DFT results

Within PET-OMat-S (machine-learned potential), monoclinic Al2 B1 Ga1 N4 in Pm, No. 6 is found to have a V/N of 9.7 Å³/atom.
Within GGA-PBE, GeSc2Te4 in I-4m2 is found to have a V/N of 29.2 Å³/atom.
Within DFT-LDA, rhombohedral Al1 I1 Li1 P1 in R3m, No. 160 is found to have a V/N of 24.7 Å³/atom.
Within r2SCAN meta-GGA, hexagonal As1 Br2 Pb2 Rb1 in P6̄m2, No. 187 is found to have a V/N of 33.7 Å³/atom.
Within MACE-MPA-0 (machine-learned potential), Ag2Ni3Sn2 in C2/m is found to have a V/N of 17.7 Å³/atom.
Within rVV10, orthorhombic Al1 B1 N2 in Amm2, No. 38 is found to have a V/N of 11.2 Å³/atom.
tetragonal Co1 Fe1 Ni1 in I4mm, No. 107 was studied in SevenNet-0 (machine-learned potential) (remark: doubtful: it relaxed to a cell whose proportions differ from the given one's by over 8%), where its V/N equals 10.9 Å³/atom.
Within DFT-LDA, rock-salt ZrN in Fm-3m is found to have a V/N of 11.7 Å³/atom. As measured, ZrN (Fm-3m) has a volume of 11.99 Å³/atom (diffraction).
orthorhombic Cd1 Cu2 Sn1 Te4 in Fmm2, No. 42 was studied in PET-OMAD-S (machine-learned potential), where its V/N equals 29.6 Å³/atom.
Si7Ge in P-43m was studied in GGA-PBE, where its V/N equals 20.9 Å³/atom.
trigonal Hf3 S8 Sn1 in P3̄m1, No. 164 was studied in r²SCAN+D3(BJ), where its V/N equals 22.7 Å³/atom.
orthorhombic Al1 Ga1 N1 P1 in P222₁, No. 17 was studied in DFT-LDA, where its V/N equals 14.8 Å³/atom.
Within GGA-PBEsol, trigonal As1 P2 Sb3 Sr3 Zn6 in P31m, No. 157 is found to have a V/N of 23.5 Å³/atom.
Within GGA-PBE, Ni in Fm-3m is found to have a V/N of 10.9 Å³/atom. When it is measured, the volume is 10.94 Å³/atom (293 K, diffraction).
Within PET-OMAD-S (machine-learned potential), rocksalt LaSe in Fm3̄m, No. 225 is found to have a V/N of 27.3 Å³/atom. Experimentally, it has a volume of 27.65 Å³/atom (diffraction).
Within r²SCAN+rVV10, cubic Cs₃AlF₆ in Fm3̄m, No. 225 is found to have a V/N of 19.4 Å³/atom. In the lab, Cs3AlF6 (Fm-3m) shows a volume of 20.26 Å³/atom (diffraction).